Calculated properties

SrTiO3 in P4mm (-0.8% biaxial strain in the (001) plane) was studied in r2SCAN meta-GGA, where its E(ε) − E(0) equals 1.594 meV atom⁻¹ and its average of the two in-plane principal stresses (tension taken as positive) equals -2.795 GPa.

Within DFT (PBE), ZrHf₃O₈ in #21 is found to have a lowest q = 0 optical phonon frequency ν_opt (minus sign if imaginary) of 111.2 cm⁻¹.

TiTaCSi in R3m was studied in DFT (PBE), where its density equals 8.184 g/cm3, its average nearest-neighbor distance equals 2.291 angstrom, its unit-cell edge length a equals 3.078 angstrom, its unit-cell parameter c equals 19.95 angstrom and its mean distance between the titanium site and the 3 closest atoms equals 2.109 angstrom.

Within PBEsol+D3(BJ), KMgAs in #129 (using the KMgSb cell parameters) (remark: doubtful) is found to have a direction-averaged hole mass mh (harmonic mean) of 0.669 m_e.

ScGe₂SbTe₅ in #156 (biaxially strained by +3% in the (0001) plane) was studied in rev-vdW-DF2, where its calculated minimum vertical band gap equals 0.325 eV.

W₃MoCrN₅ in #156 (uniaxially strained by +1% along [0001], zero transverse strain) was studied in DFT (PBEsol), where its average nearest-neighbor distance equals 2.141 angstrom, its d_min(W–first shell) equals 2.136 angstrom and its longest W–neighbour distance in the first coordination sphere equals 2.211 angstrom.

YGaN₂ in #156 was studied in DFT (PBE), where its calculated band-gap energy equals 0.85 eV.

Within SevenNet-0 (machine-learned potential), HfZr₄C₂P₃ in #166 is found to have a bulk modulus B of 150 GPa.

WMoN2 in P3m1 (+3% shear strain between [1-100] and [11-20]) was studied in r2SCAN meta-GGA, where its average nearest-neighbor distance equals 2.150 angstrom, its d_min(W–first shell) equals 2.115 angstrom and its longest W–neighbour distance in the first coordination sphere equals 2.264 angstrom.

BiSbSeTe2 in Cm (+1.5% biaxial strain in the (001) plane) was studied in PET-OMat-S+D3(BJ) (machine-learned potential), where its atomic volume equals 31.8 Å3/atom.

Within DFT (PBEsol), Li₂CuNbO₄ in #187 is found to have a heat of formation of -1.75 eV/atom.

Within optB88-vdW, InB₇N₈ in #35 (remark: doubtful: it includes the strain energy of another functional's geometry) is found to have a heat of formation of -1.01 eV/atom.

ZrTi₃N₄ in #12 (biaxially strained by +1% in the (010) plane) was studied in DFT (PBE), where its density of states within about 0.2 eV of the Fermi energy equals 0.430 states/eV per atom, its E(ε) − E(0) equals 3.084 meV atom⁻¹ and its average of the two in-plane principal stresses (tension taken as positive) equals 4.944 GPa.

YSc3GaN5 in Cm (on the lattice of YSc3InN5) was studied in DFT (PBEsol), where its calculated band-gap energy equals 0.43 eV.

SiGe in #40 (under +4.5% shear between [001] and [010]) was studied in DFT (PBE), where its lowest q = 0 optical phonon frequency ν_opt (minus sign if imaginary) equals 66.34 cm⁻¹.

EuHfO2Cl2 in P4mm was studied in DFT (PBE), where its maximum local spin moment equals 6.946 Bohr magnetons.

Within revPBE, W₆PtAg in #200 is found to have a density of states within about 0.2 eV of the Fermi energy of 0.842 states/eV per atom.

Al₄PAs₃ in #160 was studied in r2SCAN meta-GGA, where its calculated minimum vertical band gap equals 2.611 eV.

Within DFT (PBE), In3P2As in I-4m2 is found to have an atomic volume of 27.5 Å3/atom.

Within LAK, cubic BAs in F-43m is found to have a bulk modulus B of 136 GPa. In the lab, it shows a bulk modulus of 148 GPa (zinc blende).

Within DFT (PBEsol), AgCuPdSn in #25 is found to have a density of states within about 0.2 eV of the Fermi energy of 0.326 states/eV per atom.

FeSi-type PtAl (at p = 4 GPa) was studied in r2SCAN meta-GGA, where its atomic volume equals 14.2 Å3/atom.

Within DFT-LDA, In₂AlGaO₆ in #146 (under +1.5% shear between [1-100] and [0001]) is found to have a calculated minimum vertical band gap of 2.118 eV.

β-Pt₂Si was studied in LDA+SOC, where its density of states within about 0.2 eV of the Fermi energy equals 0.202 states/eV per atom.